Simulation summary

AM05 run on hexagonal Rb₂GeF₆ (P6₃mc), Ba atom occupying a Rb lattice site (site 1 of 2), 1 in 8 finished: total magnetization of the cell = 0.919 μB, largest local magnetic moment (spin contribution) = 0.369 μB
optB86b-vdW run on cubic ytterbium lead oxide Yb₃PbO (Pm-3m), Sc atom occupying an Yb lattice site, 8.33% Sc finished: density of states within about 0.4 eV of the Fermi energy = 0.304 states/eV per atom
optB86b-vdW run on Nb2Cu (I4/mcm), (101) surface, 13.3 Å film finished: electron work function = 4.32 eV
PBEsol run on orthorhombic Cr-Pd-Pt compound Cr₂Pd₃Pt₃ (Fmmm) (remark: doubtful: a label or description may not fit the structure that was computed) finished: E_MCA (positive: easy axis, negative: easy plane) = 0.612 meV/atom, magnetocrystalline anisotropy energy density (positive for an easy axis) = 6.904 MJ/m³, mL (most magnetic element) = 0.099 μB
PBEsol run on rhombohedral Sc-Zn compound Sc₆Zn₇ (R-3m) finished: lattice parameter along the a axis = 5.258 Å, unit-cell parameter c = 28.69 Å, crystal density = 5.275 g/cm³, mean NN distance = 2.765 Å, average distance between Sc and its 14 nearest neighbours = 3.109 Å
LDA run on tetragonal Sc-Zr-Cu compound Sc₄ZrCu (P4/mmm), Zn atom occupying a Cu lattice site, 1 in 4 finished: density of states within about 0.4 eV of the Fermi energy = 1.401 states/eV per atom
MS-PBEl run on Ti3As (I-4) finished: density of states within about 0.4 eV of the Fermi energy = 0.819 states/eV per atom
HISS run on orthorhombic Ru-Cu-Al compound Ru₃CuAl₈ (Immm), (010) surface, 4.2 Å film (remark: doubtful: it includes the strain energy of another functional's geometry) finished: surface formation energy = 1.79 J/m^2
r²SCAN run on monoclinic Cs₆Cd₆SCl₁₁Br₆ (C2/m) finished: lattice parameter along the a axis = 15.27 Å, b-axis lattice constant = 10.63 Å, unit-cell parameter c = 12.24 Å
r²SCAN run on cubic thallium tantalum fluoride TlTaF₆ (Fm-3m) finished: conduction-band effective mass = 3.61 m_0
r²SCAN run on triclinic Sc₅SeS₅ (P-1), Hf atom occupying a Sc lattice site (site 2 of 3), 1 in 15 finished: lattice parameter along the a axis = 5.239 Å, b-axis lattice constant = 6.390 Å, unit-cell parameter c = 7.406 Å, average of the 6 shortest interatomic distances from the doping site = 2.607 Å, lattice volume change on a per-atom basis = -0.372 %
PBEsol run on monoclinic lanthanum arsenide LaAs₂ (P2₁/c), (001) surface, 15.2 Å film (remark: doubtful: the gap is so narrow that the bands may be crossed or inverted) finished: theoretical min. direct gap = 0.247 eV
PBEsol run on tetragonal ScPSe (P4/nmm), As atom occupying a P lattice site, 25% As (remark: doubtful: the k-mesh, or the interpolation on it, may be too coarse) finished: lattice parameter along the a axis = 3.625 Å, unit-cell parameter c = 8.115 Å, average of the 8 shortest interatomic distances from the doping site = 2.689 Å
r²SCAN run on Zr-Cu-In compound ZrCu₂In, (110) slab, about 9 Å thick finished: density of states within about 0.2 eV of the Fermi energy = 0.457 states/eV per atom
r²SCAN+D3(BJ)-ATM run on Ba2MgB2O6 (R-3m), Ga substituting for B, 1 in 8 finished: theoretical largest energy gap near the Fermi level = 4.671 eV, theoretical gap between the highest occupied and lowest unoccupied levels = 4.671 eV
LDA run on rhombohedral ScCuOS (R-3m), Se atom occupying an O lattice site, 1 in 8 (remark: doubtful: it includes the strain energy of another functional's geometry) finished: substitution energy = 5.81 eV
r²SCAN+SOC run on trigonal scandium zirconium tin nitride Sc₃ZrSn₂N₂ (P3m1) finished: density of states within about 0.4 eV of the Fermi energy = 0.377 states/eV per atom
r²SCAN run on Ca-Pd-Sn compound CaPd₂Sn, (001) slab, about 11 Å thick (on the ordered crystal's own axes), with Mg for the outermost Ca finished: theoretical band gap = 0.00 eV
r²SCAN+rVV10 run on hexagonal Mg-Fe compound MgFe₂ (P6₃/mmc), (10-10) surface, 12.4 Å film finished: electron work function = 3.91 eV
PBEsol run on Au-Ag-Zn compound Au₈AgZn₆, (0001) slab, about 11 Å thick (on the ordered crystal's own axes), with Ni for the outermost Au (remark: doubtful: the k-mesh, or the interpolation on it, may be too coarse) finished: electron work function = 4.70 eV
r²SCAN+D3(BJ) run on NbMoS3Se (Cm) finished: density of states within about 0.4 eV of the Fermi energy = 0.335 states/eV per atom, spin polarization near the Fermi level = 1.37 %, largest local magnetic moment (spin contribution) = 0.271 μB
HSE06 run on Na2CdSnCl6 (R3) finished: lattice parameter along the a axis = 7.005 Å, unit-cell parameter c = 18.88 Å
SOGGA run on orthorhombic hafnium zirconium titanium oxide HfZr₂TiO₈ (Imm2), (100) surface, 10.1 Å film (remark: doubtful: a label or description may not fit the structure that was computed) finished: VBM depth below vacuum = 6.72 eV
rev-vdW-DF2 run on rhombohedral magnesium bismuth telluride MgBi₂Te₄ (R-3m) finished: theoretical band gap = 0.70 eV
PBEsol run on monoclinic La-Ru-Au compound La₄RuAu (C2/c) (remark: without LO-TO splitting) finished: highest-frequency Γ mode without LO–TO splitting = 147 cm-1
PBEsol run on Ta4Nb5Rh (P4/mmm), (101) surface, 9.6 Å film finished: surface formation energy = 2.83 J/m^2
r²SCAN+D3(BJ) run on monoclinic ordered GaTe₀.₅Se₀.₅ (P2/m) finished: theoretical band gap = 0.61 eV; vs experimental value: GaTe0.5Se0.5 (alloy, monoclinic, C2/m): band gap 1.8 eV (nanostructure, photoluminescence)
HSE06 run on La3Ir2PtSn3 (P-62m), (10-10) surface, 13.0 Å film finished: theoretical band gap = 0.00 eV
HSE06+D3 run on rhombohedral sodium palladium chloride Na₂PdCl₆ (R-3) finished: lattice parameter along the a axis = 6.699 Å, unit-cell parameter c = 16.48 Å, crystal density = 2.839 g/cm³, mean NN distance = 2.418 Å, average interlayer spacing = 5.494 Å
PBEsol run on orthorhombic Ti-Nb compound TiNb₂ (Cmcm), (001) surface, 9.5 Å film finished: electron work function = 4.67 eV
PBEsol+SOC run on hexagonal Ce-Ag-Pb compound CeAgPb (P6₃mc) finished: density of states within about 0.2 eV of the Fermi energy = 2.566 states/eV per atom, largest local magnetic moment (spin contribution) = 0.840 μB, maximum on-site orbital magnetic moment (absolute value) = 0.708 μB
PBEsol run on cubic Ti-Ni compound Ti₂Ni (Fd-3m), W atom occupying a Ti lattice site (6-fold site), 1 in 16 finished: lattice parameter along the a axis = 11.15 Å, average of the 6 shortest interatomic distances from the doping site = 2.484 Å, lattice volume change on a per-atom basis = 0.039 %